Calculated properties

ScPb2BiO6 (Pmm2, #25) was studied in DFT-PBEsol, where its enthalpy of formation equals -1.7 eV per atom.

ordered K0.5Na0.5H (P4/mmm, #123) was studied in DFT (LDA), where its volume per atom equals 17 Å³ per atom.

As measured, GaSb (F-43m) has a highest zone-centre phonon of 225.6 cm⁻¹ (zinc blende, Raman scattering). Within RPBE, cubic gallium antimonide (remark: without LO-TO splitting) is found to have a top zone-centre optical mode of 206 cm^-1.

Within DFT-r2SCAN, SnWO5 (Amm2, #38) is found to have a calculated direct band gap of 0.789 eV.

Li4NbO4 (I4/m, #87) was studied in DFT-PBEsol, where its volume per atom equals 11 Å³ per atom.

LiGaOTe (P3m1, #156) was studied in DFT-PBE, where its calculated energy gap equals 0.0 eV.

BiSbSTe2 (R3m, #160) was studied in HSE06@PBE, where its calculated direct band gap equals 0.819 eV.

Within PET-MAD-S 1.6 (machine-learned potential), Ag2In2SeTe3 (Pm) (Pm order with 50% unlike pairs) is found to have a volume per atom of 33 Å³ per atom.

ordered Nb0.8Ta0.2N (I4/mmm, #139) was studied in MACE-MPA-0 (machine-learned potential), where its volume per atom equals 11 Å³ per atom.

ordered Sn0.0625Ge0.0625Si0.875 (P-42m, #111) (+0.8% biaxial strain parallel to (001)) was studied in DFT-PBE, where its energy difference ΔE with respect to the unstrained lattice equals 1.234 meV atom⁻¹ and its average of the two in-plane principal stresses (tension taken as positive) equals 1.182 GPa.

In2GaTe2Se (Immm, #71) was studied in PET-MAD-S 1.6 (machine-learned potential), where its K_0 equals 43 GPa.

Pb3Si3C4Ge2 (P3m1, #156) (uniaxial strain ε = -1% along [1-100]) was studied in DFT-PBE, where its calculated energy gap equals 0.0 eV.

Experimentally, RuTe2 (Pa-3) has a formation enthalpy of -121.1 kJ/mol (powder, 298.15 K, Knudsen effusion mass spectrometry at 860-1030 K). Within SevenNet-l3i5 (machine-learned potential), cubic ruthenium ditelluride is found to have an enthalpy of formation of -0.3 eV per atom.

Within DFT-r2SCAN, ordered ZrSi0.5Ge0.5O4 (Pmmm, #47) is found to have a hole eff. mass (directional harmonic avg.) of 2.446 m₀.

Ti3W3Al2C4 (P-3m1, #164) was studied in PET-MAD-S 1.6 (machine-learned potential), where its enthalpy of formation equals -0.5 eV per atom.

spinel MnIn2O4 (+0.75% biaxial strain parallel to (001)) was studied in DFT-PBE (remark: without LO-TO splitting), where its top zone-centre optical mode equals 521 cm^-1.

Ni2NCl (P-4m2, #115) was studied in DFT-PBEsol, where its volume per atom equals 12 Å³ per atom.

Nb4ZrSe9Te (P3m1, #156) was studied in vdW-DF-cx (remark: doubtful: it includes the strain energy of another functional's geometry), where its enthalpy of formation equals -0.9 eV per atom.

Bi3AlO6 (R3, #146) (-1.5% biaxial strain parallel to (0001)) was studied in DFT-PBE, where its energy difference ΔE with respect to the unstrained lattice equals 3.991 meV atom⁻¹ and its average of the two in-plane principal stresses (tension taken as positive) equals -2.712 GPa.

As measured, Mg0.5Zn0.5O (alloy) has a band gap of 4.5 eV (film). Within PBE+D3(BJ), ordered Mg0.5Zn0.5O (Cm, #8) is found to have a calculated energy gap of 1.9 eV.

A two-dimensional structure of zirconium monochloride (-0.8% in-plane biaxial strain) was studied in DFT (LDA) (remark: without LO-TO splitting), where its top zone-centre optical mode equals 314 cm^-1.

Within DFT-HSE06, TlKMnF4 (I4mm) is found to have a highest spin magnetic moment among all atomic sites of 4.631 Bohr magnetons.

Within DFT (LDA), Sc2BN3 (P-3m1) (remark: without LO-TO splitting) is found to have a top zone-centre optical mode of 754 cm^-1.

Within DFT-PBE, ordered Mg0.8Cd0.2O (I4/m, #87) is found to have a volumetric mass density of 4.569 g/cm3, a mean nearest-neighbour (NN) spacing of 2.095 Å, a unit cell dimension a of 6.926 Å, a c of 4.388 Å and a mean Cd-site bond distance (CN = 6) of 2.285 Å.

ordered InSb0.6As0.4 (I-4m2, #119) (-2.25% biaxial (001) strain at constant perpendicular cell length) was studied in vdW-DF2 (remark: doubtful), where its energy difference ΔE with respect to the unstrained lattice equals 8.264 meV atom⁻¹.

ordered ZnS0.5Se0.25Te0.25 (Pmm2, #25) was studied in DFT-PBE, where its effective mass of electrons equals 0.13 m₀.

Mn3Ge (Pm-3m, #221) was studied in DFT-PBEsol, where its enthalpy of formation equals -0.1 eV per atom.

Within r2SCAN+D3(BJ), InB7P8 (Pmm2) (at 1.5 GPa) is found to have a volume per atom of 16 Å³ per atom.

Within DFT-PBEsol, ZrW2TaSi4 (Pm) is found to have a volume per atom of 15 Å³ per atom.

Within DFT-PBEsol, TaVWN3 (Amm2, #38) (under 1.5 GPa) is found to have a volume per atom of 10 Å³ per atom.

AgIn (R-3m, #166) (+1% biaxial strain parallel to (0001)) was studied in r2SCAN+rVV10, where its calculated energy gap equals 0.0 eV.

AgNa2N (P4/mmm, #123) was studied in DFT-PBEsol, where its volume per atom equals 23 Å³ per atom.